GGA-PBEsol predicts that Ga2AlP2As in P3m1 has a cell length a of 3.902 Å, a cell parameter along the c axis of 9.566 Å, a calculated density of 3.993 g/cm^3, an average nearest-neighbor distance of 2.373 Å, a minimum distance from Ga to its nearest neighbors of 2.356 Å and a distance from Ga to its farthest first-shell neighbor of 2.448 Å.

GGA-PBEsol gives WMo2 in P-3m1 (-1.2% uniaxial strain along [0001]) a cell length a of 4.455 Å, a cell parameter along the c axis of 2.687 Å, a calculated density of 13.51 g/cm^3, an average nearest-neighbor distance of 2.687 Å, a minimum distance from W to its nearest neighbors of 2.687 Å and a distance from W to its farthest first-shell neighbor of 2.726 Å.

PBE+U predicts that perovskite CaCrO3 has a cell length a of 5.470 Å, a b-axis lattice constant of 7.527 Å and a cell parameter along the c axis of 5.313 Å. When it is measured, a = 5.318 Å (295 K, synchrotron powder XRD, on the paper's own axes).

GGA-PBEsol predicts that CdMnSSe in Cm (-1% biaxial strain in the (001) plane) has a cell length a of 14.98 Å, a b-axis lattice constant of 4.081 Å, a cell parameter along the c axis of 7.185 Å, a calculated density of 4.747 g/cm^3, an average nearest-neighbor distance of 2.454 Å and a minimum distance from S to its nearest neighbors of 2.370 Å.

r²SCAN gives ordered Ge0.5Si4.5C2 in Cm (+1.5% biaxial strain in the (100) plane) a cell length a of 14.96 Å, a b-axis lattice constant of 3.444 Å, a cell parameter along the c axis of 8.584 Å, a calculated density of 3.048 g/cm^3, an average nearest-neighbor distance of 1.975 Å and a minimum distance from C to its nearest neighbors of 1.906 Å.

GGA-PBEsol gives WMo2N3 in P-3m1 (+1% biaxial strain in the (0001) plane) a cell length a of 2.858 Å, a cell parameter along the c axis of 16.96 Å, a calculated density of 11.57 g/cm^3, an average nearest-neighbor distance of 2.167 Å, a minimum distance from N to its nearest neighbors of 2.162 Å and a distance from N to its farthest first-shell neighbor of 2.187 Å.

GGA-PBE predicts that InGaAl2O6 in Cm (+1.5% biaxial strain in the (100) plane) has a cell length a of 12.30 Å, a b-axis lattice constant of 3.141 Å, a cell parameter along the c axis of 6.038 Å, a calculated density of 4.905 g/cm^3, an average nearest-neighbor distance of 1.874 Å and a minimum distance from O to its nearest neighbors of 1.784 Å.

GGA-PBE predicts that CuGaSi in F-43m has a cell length a of 5.812 Å, a calculated density of 5.459 g/cm^3 and an average nearest-neighbor distance of 2.517 Å.

GGA-PBE predicts that wurtzite InSb (-0.5% biaxial strain in the (11-20) plane) has a cell length a of 4.668 Å, a cell parameter along the c axis of 7.661 Å, a calculated density of 5.411 g/cm^3, an average nearest-neighbor distance of 2.864 Å, a minimum distance from Sb to its nearest neighbors of 2.864 Å and a distance from Sb to its farthest first-shell neighbor of 2.871 Å. When InSb (P63mc) is measured, a = 4.571, c = 7.522 Å (nanostructure, X-ray diffraction). When unstrained InSb (cubic -43m, F-43m) is measured, the density is 5770 kg/m³.

GGA-PBEsol predicts that LiAgS in P4/nmm has a cell length a of 3.805 Å, a cell parameter along the c axis of 6.380 Å, a calculated density of 5.279 g/cm^3 and an average nearest-neighbor distance of 2.444 Å.

GGA-PBEsol predicts that PbSnSSe in P2/m has a cell length a of 7.254 Å, a b-axis lattice constant of 4.188 Å, a cell parameter along the c axis of 7.263 Å, a calculated density of 6.976 g/cm^3 and an average nearest-neighbor distance of 2.945 Å.

GGA-PBEsol predicts that Cd2Zn6S5Se3 in P3m1 (+1.5% biaxial strain in the (11-20) plane) has a cell length a of 3.958 Å, a cell parameter along the c axis of 26.40 Å, a calculated density of 4.770 g/cm^3, an average nearest-neighbor distance of 2.392 Å, a minimum distance from Se to its nearest neighbors of 2.437 Å and a distance from Se to its farthest first-shell neighbor of 2.632 Å.